| Crystal | Symmetry | Case | Functional | Result | lab value |
|---|---|---|---|---|---|
| hexagonal Tl₂ThF₆ | P6̄2m | neutral point defect V_F (1-fold site), 27-atom cell | DD-r²SCANH | calculated widest gap near the Fermi level 3.928 eV; calculated gap between filled and empty levels 1.393 eV; net spin moment of the cell 1 μB; largest spin moment on one atom 0.064 μB | - |
| Be2Sn2P3As | C2 | Pb substituting for Sn, 1 in 12 | DD-PBE0 | calculated widest gap near the Fermi level 1.246 eV; calculated gap between filled and empty levels 1.246 eV | - |
| orthorhombic ordered In₀.₅Al₀.₅As₀.₅Sb₀.₅ | Pmn2₁ | neutral point defect V_In, 32-atom cell | DFT-r2SCAN | calculated widest gap near the Fermi level 0.768 eV; calculated gap between filled and empty levels 0.000 eV | - |
| triclinic CsPH | P1 | - | DSH | calculated widest gap near the Fermi level 4.059 eV; calculated gap between filled and empty levels 4.059 eV | - |
| orthorhombic Pd₃MgO₆ | Cmmm | neutral point defect V_Mg, 40-atom cell | r²SCAN+rVV10 | calculated widest gap near the Fermi level 0.424 eV; calculated gap between filled and empty levels 0.000 eV | - |
| triclinic Hg₃Cd₄Se₂Te₅ | P1 | neutral point defect V_Te (site 5 of 5), 28-atom cell | HISS+SOC | calculated widest gap near the Fermi level 1.313 eV; calculated gap between filled and empty levels 1.313 eV | - |
| fergusonite NbLaO₄ | - | niobium-site vanadium, 1 in 4 | DD-PBE0 | calculated widest gap near the Fermi level 5.405 eV; calculated gap between filled and empty levels 5.405 eV | undoped NbLaO4 (monoclinic fergusonite, C2/c): band gap = 4.35 eV (powder, UV-vis diffuse reflectance) |
| monoclinic Nb₈Cu₂O₂₁ | C2/m | point defect Ge_O (site 3 of 8), 1 in 21 | DFT-HSE06 | calculated widest gap near the Fermi level 1.290 eV; calculated gap between filled and empty levels 1.290 eV | undoped Nb8Cu2O21 (C2/m): band gap = 1.65 eV (powder, UV-vis diffuse reflectance) |
| BeO | P42/mnm | - | mBJ | calculated widest gap near the Fermi level 9.387 eV; calculated gap between filled and empty levels 9.387 eV | BeO (P63mc): band gap = 10.6 eV |
| monoclinic ordered PbHf₀.₇₅Ti₀.₂₅O₃ | Pm | point defect Al_Pb (site 3 of 3), 1 in 8 | DFT-HSE06 | calculated widest gap near the Fermi level 2.117 eV; calculated gap between filled and empty levels 1.795 eV; net spin moment of the cell 1 μB; largest spin moment on one atom 0.130 μB | - |
| M-TaYO₄ | C2/c | point defect Cr_Y, 1 in 4 | MS0 | calculated widest gap near the Fermi level 2.970 eV; calculated gap between filled and empty levels 2.970 eV | undoped TaYO4 (C2/c): band gap = 5.0 eV (transmittance) |
| tetragonal CdBeSe₂ | P4̄m2 | neutral point defect V_Cd, 32-atom cell | TASK | calculated widest gap near the Fermi level 2.586 eV; calculated gap between filled and empty levels 0.125 eV | - |